According to PBE+D4, a neutral Al vacancy (next to 4 As) in AlGa2NAs2 [Pm] (24 atoms/cell) has a calculated electronic gap between occupied and empty levels of 0.000 eV.
At the TASK level, rock-salt TlBr [Fm-3m] shows a calculated bandgap energy of 3.70 eV. In experiments on TlBr (Pm-3m), the band gap is 2.68 eV.
According to PBE, Pb3S2Se [C2/m] has a formation enthalpy of -0.55 eV/atom.
At the PBEsol level, the (11-20) surface of Al2Ga3As3Sb2 [R3m] (d_slab = 8.3 Å) shows an electron affinity χ of 4.15 eV.
At the PBEsol level, the (100) surface of Ti2LaKO6 [I-42m] (d_slab = 5.5 Å) shows an ionisation energy of 5.13 eV.
According to PBEsol, the (010) surface of Ga5InAs6 [Cm] (d_slab = 6.1 Å) has an electron affinity χ of 4.87 eV.
According to PBE, the (110) surface of NiMnO2 [P4/mmm] (d_slab = 6.5 Å) (remark: not the ground state) has a max. atomic spin moment ms of 4.256 Bohr magnetons.
At the PET-OMat-S (machine-learned potential) level, In2Ni [I4/mcm] shows a K0 of 57 GPa.
At the PBEsol level, substitutional Br on the S site (site 4 of 5) in Zn6S5Se [P3m1] (1 in every 15 substituted) shows a calculated largest spacing between adjacent energy levels near the Fermi level of 1.252 eV and a calculated electronic gap between occupied and empty levels of 0.000 eV.
At the LDA level, an isolated sheet of NbSe2 [P63/mmc] (1-layer) shows an electronic DOS in a window of about ±0.2 eV centered on the Fermi energy of 0.694 states/eV per atom.
At the PBEsol level, the (11-20) surface of GaInAs2 [P3m1] (d_slab = 10.3 Å) shows an average nearest-neighbor distance of 2.486 angstrom, a z_max − z_min of the slab's atomic positions of 8.973 angstrom and a shortest interatomic distance d_min of 2.410 angstrom.
According to PBE, the (10-11) surface of TiO2 [P6222] (d_slab = 7.8 Å) has an ionisation energy of 7.85 eV. Measurements on TiO2 (phase not stated) find an ionisation energy of 7.3 eV.
At the PBEsol level, a (110) film of Ni2AuSn (about 9 Å thick, with Sb for the outermost Sn) shows an electronic DOS in a window of about ±0.2 eV centered on the Fermi energy of 0.636 states/eV per atom.
At the PET-MAD-S 1.6 (machine-learned potential) level, HfZrMo2C4 [C2/m] shows a formation enthalpy of -0.55 eV/atom.
According to vdW-DF-C09, NiFe [P-6m2] has a calculated bandgap energy of 0.00 eV.
At the PBEsol level, substitutional Mo on the Mn site in Mn2BaSb2 [I4/mmm] (10% Mo doping) (remark: not the ground state; doubtful: the cells may differ in a second way, such as a distortion that only some of them made, so their differences needn't come from the stated change) shows an electronic DOS in a window of about ±0.4 eV centered on the Fermi energy of 0.751 states/eV per atom, a degree of spin polarisation around EF of -14.40 %, a net spin magnetisation per cell of 28.86 Bohr magnetons and a max. atomic spin moment ms of 3.322 Bohr magnetons.